crystal & space group & method & result & observed \\
\hline
CsCoO3 & P63/mmc & r2SCAN & largest atomic moment 1.14 μB; magnetisation 0.28 T; size of the spin polarisation at Fermi level 100 %; lead of parallel spins over the best other order 1 meV per magnetic atom & - \\
Heusler Co2TiAl & Fm-3m & r2SCAN & largest atomic moment 1.11 μB; magnetisation 0.00 T; size of the spin polarisation at Fermi level 0.0 %; lead of parallel spins over the best other order -23 meV per magnetic atom & ordered moment 0.35 μB (for Co), saturation moment per atom 0.1875 μB (5 K, SQUID magnetometry) \\
Mn2CrO6 & P-1 & r2SCAN+U & largest atomic moment 2.62 μB; magnetisation 0.00 T; lead of parallel spins over the best other order -5 meV per magnetic atom & - \\
ScMnFeGe & F-43m & r2SCAN & largest atomic moment 3.51 μB; magnetisation 0.85 T; size of the spin polarisation at Fermi level 33 %; lead of parallel spins over the best other order -37 meV per magnetic atom & - \\